Computed values

We ran r2SCAN meta-GGA on HfNbTi2C4 [Pmm2] and found that its volume per atom is 11.0 Å³/atom.
When GaAl3P2Bi2 [R3m, rhombohedral] ((0001) biaxial strain, ε = -1.5%) is calculated with HSE03, the volume per atom is 25.3 Å³/atom.
When AlZn2CuS4 [I-4, tetragonal] is calculated with AM05, the volume per atom is 18.7 Å³/atom.
As measured, unstrained SnRhNb (F-43m) has a volume of 19.21 Å³/atom (diffraction). When SnRhNb [F-43m, cubic] (+1.5% [111] uniaxial strain) is calculated with PET-MAD-S 1.6 (machine-learned potential), the volume per atom is 19.6 Å³/atom.
When CdAgKSeS [P-1, triclinic] is calculated with HSE06 hybrid DFT, the volume per atom is 29.3 Å³/atom.
We ran GGA-PBEsol on AlGa3Ca [I4mm, tetragonal] (under 8 GPa pressure) and found that its volume per atom is 17.9 Å³/atom.
In experiments on unstrained AlRu (Pm-3m), the volume is 13.39 Å³/atom (diffraction). We ran GGA-PBEsol on CsCl-type AlRu (-3.6% [001] uniaxial strain) and found that its volume per atom is 13.0 Å³/atom.
We ran GGA-PBEsol on TiCu2Sn [P4/mmm] and found that its volume per atom is 15.0 Å³/atom.
When GeSi5 [Imm2, orthorhombic] (+3% [001] uniaxial strain) is calculated with Tersoff (force field), the volume per atom is 20.6 Å³/atom.
We ran r2SCAN meta-GGA on AlGa2P3 [P3m1, trigonal] and found that its volume per atom is 20.4 Å³/atom.
In experiments on GaAs (F-43m), the volume is 22.59 Å³/atom (diffraction). We ran DFT-LDA on GaAs [P42/mnm, tetragonal] and found that its volume per atom is 23.6 Å³/atom.
We ran rVV10 on GaIn3Se2S2 [R3m, rhombohedral] and found that its volume per atom is 27.6 Å³/atom.